DFT results

Calculations on AlIn₃P₂Sb₂ (Amm2, #38) (-1% uniaxial strain along [100]) with PBE0 yield a calculated direct gap Eg,dir of 1.344 eV.
Calculations on AlB₂InP₄ (I4̄2m, #121) with LAK yield a calculated direct gap Eg,dir of 1.234 eV.
With PBEsol, we obtain for Al₅As₄InP₂ (P3m1, #156) a calculated direct gap Eg,dir of 1.155 eV.
With HSE06+D3, we obtain for C₂H₈MgN₂O₄S₂ (P2₁/c, #14) (at 8 GPa) a calculated direct gap Eg,dir of 4.992 eV.
Calculations on HfPb₂S₄ (Pbam, #55) with DD-RSH-CAM yield a calculated direct gap Eg,dir of 2.058 eV.
With HSEsol, we obtain for Se2I (C2/m) a calculated direct gap Eg,dir of 1.332 eV.
Calculations on FN (P1̄, #2) with DD-RSH-CAM yield a calculated direct gap Eg,dir of 12.64 eV.
With r2SCAN+SOC, we obtain for ThRhSb (F-43m) a calculated direct gap Eg,dir of 1.262 eV.
Calculations on elpasolite Cs₂F₆GaK with HSE06 yield a calculated direct gap Eg,dir of 8.489 eV.
Calculations on AuCl₆CuK₂ (I4/mmm, #139) (+1.5% biaxial strain in the (001) plane, other dimensions held) with HSE06 yield a calculated direct gap Eg,dir of 1.345 eV, an E(ε) − E(0) of 0.386 meV per atom and an average in-plane stress (tensile positive) of 0.474 GPa.
Calculations on In₆O₁₂W (R3̄, #148) (+0.75% biaxial strain in the (11-20) plane) with r2SCAN yield a calculated direct gap Eg,dir of 2.674 eV.
Calculations on Ba₂F₆Mg (I4/mmm, #139) with r2SCAN+D3(BJ) yield a calculated direct gap Eg,dir of 7.701 eV.
Calculations on C10H6Tl2F4N4 (C2/m) with HSE06+D3(BJ) yield a calculated direct gap Eg,dir of 2.975 eV.
With OFR2, we obtain for silver(III) oxide (Fdd2, #43) (+1.12% shear strain between [010] and [001]) a calculated direct gap Eg,dir of 0.775 eV.
Calculations on BaCaTe₂ (P4/mmm, #123) with HSE06 yield a calculated direct gap Eg,dir of 2.322 eV.
With AM05, we obtain for silver pyrosilicate (P2/c, #13) (+3% uniaxial strain along [010], other dimensions held) a calculated direct gap Eg,dir of 0.512 eV.
Calculations on AsCs₂F₆K (Fm3̄m, #225) with vdW-DF3-opt1 yield a calculated direct gap Eg,dir of 4.719 eV.
With r2SCAN0, we obtain for CHf₂N₄ (P3̄m1, #164) (+1% biaxial strain in the (0001) plane) a calculated direct gap Eg,dir of 4.712 eV.
With DD-RSH-CAM, we obtain for Br₄C₄S₃ (P1̄, #2) a calculated direct gap Eg,dir of 2.957 eV.
Calculations on C30H12O4 (P-1) (at 8 GPa) with HSE06+D3(BJ) yield a calculated direct gap Eg,dir of 1.610 eV. Measurements on C30H12O4 (P-1) find an optical gap of 2.2 eV (film, UV-vis absorption onset).
With HSE06+D3(BJ), we obtain for β-vanadium pentoxide (+1% biaxial strain in the (001) plane) a calculated direct gap Eg,dir of 3.138 eV. In experiments on unstrained V2O5 (Pmmn), the smallest direct gap is 2.3 eV (powder, diffuse reflectance).
With HSE06, we obtain for Mg2WMoN4 (P-6m2) a calculated direct gap Eg,dir of 2.307 eV.
Calculations on Ba3P2O2Se6 (P-3m1) with HSE06 yield a calculated direct gap Eg,dir of 1.993 eV.
Calculations on S₃SeZn₄ (P4̄m2, #115) with PBEsol yield a calculated direct gap Eg,dir of 1.765 eV.